First-principles data

Compound & Symmetry & Case & Theory & Result & experiment \\
\hline
monoclinic SnPtS$_2$Se$_2$ & #10 & two-dimensional crystal, 2L & PBE+D3(BJ) & mean distance to the nearest neighbour 2.474 Å; height between the outermost atoms 8.318 Å; mean spacing of the layers 5.439 Å & - \\
orthorhombic Sb$_2$O$_3$ & #56 & (001) surface, 5.4 Å thick & DFT (PBEsol) & surface energy 0.7 J/m² & - \\
rhombohedral Ge$_3$Si$_3$N$_8$ & #146 & - & vdW-DF-cx & calculated widest gap near the Fermi level 3.080 eV; calculated gap between filled and empty levels 3.080 eV & - \\
trigonal InBP$_2$ & #156 & (11$\bar{2}$0) surface, 7.2 Å thick & DFT (PBEsol) & surface energy 0.2 J/m² & - \\
alumotantite (AlTaO$_4$) & - & (010) surface, 16.9 Å thick & PBE0@PBE & calculated band gap 5.9 eV & - \\
tetragonal MoGeSi & #107 & (110) surface, 11.6 Å thick & WC & work function 4.3 eV & - \\
hexagonal YMn6Sn5Ge & No. 187 & - & MACE-MPA-0 (machine-learned potential) & transverse speed of sound in a polycrystal 2.775 km/s; elastic Debye temperature 347.9 K & - \\
CdZn5O6 & P3m1 & Cu substituting for Zn (site 1 of 5), 1 in 15 & DFT (PBE) & lattice constant a 3.326 Å; lattice constant c 16.30 Å; mean distance from the doped site to its 4 nearest neighbours 2.009 Å; change in volume per atom -0.117 % & - \\
monoclinic Al$_3$GaO$_6$ & #6 & - & DFT (PBEsol) & formation energy -2.8 eV per atom & - \\
Nb2VCN2 & I4/mmm & (110) surface, 8.6 Å film & r2SCAN meta-GGA & density of states within about 0.2 eV of the Fermi level 0.490 states/eV per atom & - \\
Ge2SiC & P3m1 & (11-20) surface, 7.1 Å film & DFT (PBE) & electron affinity 4.2 eV & - \\
cubic NbCo$_2$ & #227 & - & DFT (PBEsol) & lattice constant a 6.636 Å & a = 6.74 Å (Cu2Mg type (C15)) \\
orthorhombic BaSrF$_2$Cl$_2$ & #74 & - & DFT (PBE) & formation energy -3.3 eV per atom & - \\
MgTa2O6 & Amm2 & - & DFT (PBE) & volume 17 Å³ per atom & MgTa2O6 (P42/mnm): volume 11.38 Å³/atom (diffraction) \\
orthorhombic Ca$_3$SnH$_2$ & #63 & (110) surface, 20.7 Å thick & DFT (PBEsol) & electron affinity 2.7 eV & - \\
In3GaSe4 & Cm & under +1% of biaxial strain in the (10-10) plane & PBE+D3(BJ) & lattice constant a 6.842 Å; lattice constant b 4.005 Å; lattice constant c 16.64 Å & - \\